Calculated properties

orthorhombic CuSiO$_3$ (copper(II) metasilicate) [Pnma, no. 62] was studied in r2SCAN+U, where its volume per atom equals 10.3 A^3/atom. As measured, CuSiO3 (R-3) has a volume of 15.50 Å³/atom (diffraction).
Fe2IrH6 [P21/c] was studied in r2SCAN meta-GGA, where its volume per atom equals 7.7 A^3/atom.
Within r2SCAN+rVV10, monoclinic Ge1 Li2 Se3 [Cc, no. 9] is found to have a volume per atom of 23.2 A^3/atom.
Within r2SCAN meta-GGA, tetragonal Al1 Ge1 O6 Rb1 Si1 [I4$_1$/a, no. 88] is found to have a volume per atom of 15.9 A^3/atom.
Within r2SCAN meta-GGA, MgCdGe2P4 [I-4] is found to have a volume per atom of 22.2 A^3/atom.
CoMnCr4O8 [F-43m] was studied in r2SCAN+U, where its volume per atom equals 10.6 A^3/atom.
Within r2SCAN meta-GGA, tetragonal Au5 Si1 Zn1 [P4/mmm, no. 123] is found to have a volume per atom of 17.1 A^3/atom.
orthorhombic Co5 Ni7 [Cmmm, no. 65] was studied in r2SCAN meta-GGA, where its volume per atom equals 10.6 A^3/atom.
Within r2SCAN+U, CoVO4 [P43] is found to have a volume per atom of 9.3 A^3/atom.
Within r2SCAN meta-GGA, orthorhombic C2 Hf3 N1 [Immm, no. 71] is found to have a volume per atom of 12.2 A^3/atom.
triclinic Al4 Bi1 Br1 P4 S20 Sn3 [P1, no. 1] was studied in r2SCAN+rVV10, where its volume per atom equals 25.9 A^3/atom.
orthorhombic O20 Sn7 Ti3 [Cmmm, no. 65] was studied in r2SCAN meta-GGA, where its volume per atom equals 11.6 A^3/atom.
Within r2SCAN meta-GGA, hexagonal Cd1 Hf2 N1 [P6$_3$/mmc, no. 194] is found to have a volume per atom of 16.7 A^3/atom.
Zn3H2Br4 [Fdd2] was studied in HSE06 hybrid DFT, where its volume per atom equals 26.8 A^3/atom.
trigonal Ag1 Au1 Hg1 [P3m1, no. 156] was studied in r2SCAN+rVV10, where its volume per atom equals 18.5 A^3/atom.
triclinic Ca1 Cr1 O8 P2 Sr1 [P-1, no. 2] was studied in r2SCAN+U, where its volume per atom equals 12.7 A^3/atom.
rhombohedral Ge1 Sb2 Te1 [R3m, no. 160] was studied in r2SCAN+rVV10, where its volume per atom equals 29.8 A^3/atom.
Within r2SCAN meta-GGA, monoclinic C1 F1 Y1 [C2/m, no. 12] is found to have a volume per atom of 14.1 A^3/atom.
rhombohedral AgInSe$_2$ (silver indium diselenide) [R3m, no. 160] was studied in r2SCAN+rVV10, where its volume per atom equals 24.6 A^3/atom. In the lab, AgInSe2 (I-42d) shows a volume of 27.27 Å³/atom (diffraction).
trigonal Al4 Co2 O9 [P-3c1, no. 165] was studied in r2SCAN meta-GGA, where its volume per atom equals 8.5 A^3/atom.
Within r2SCAN meta-GGA, hexagonal Li$_2$O$_2$ (dilithium peroxide) [P-62m, no. 189] is found to have a volume per atom of 8.1 A^3/atom. Experimentally, Li2O2 (P63/mmc) has a volume of 8.37 Å³/atom (diffraction).
orthorhombic Cs1 Er1 O2 [Pbca, no. 61] was studied in r2SCAN+rVV10, where its volume per atom equals 22.3 A^3/atom.
triclinic As1 Se2 Te1 [P1, no. 1] was studied in vdW-DF-cx, where its volume per atom equals 28.3 A^3/atom.
Within vdW-DF-cx, Bi2MgTe4 [R-3m] is found to have a volume per atom of 32.4 A^3/atom.